BaCrP2O7 (P-1): theory against experiment

Volume: calculated: r²SCAN+U 13.21 Å³/atom; SevenNet-0 (machine-learned potential) 13.76 Å³/atom; DFT-r2SCAN 13.15 Å³/atom; DFT-PBEsol 13.18 Å³/atom; DFT-HSE06 13.39 Å³/atom | expt.: 13.11 Å³/atom (diffraction)